According to PBEsol, MgCdHgTe3 in Cm has a volume per atom of 34.0 Å³/atom. Measurements on Si2N2O (Cmc21) find a volume of 11.76 Å³/atom (diffraction). At the HSE06 level, sinoite (Si₂N₂O) shows a volume per atom of 11.9 Å³/atom. At the PBEsol level, monoclinic ordered Cd₀.₂Hg₀.₄Zn₀.₄Te in C2 shows a volume per atom of 31.6 Å³/atom. At the PBEsol level, tetragonal InTa₄ in I4/m shows a volume per atom of 18.4 Å³/atom.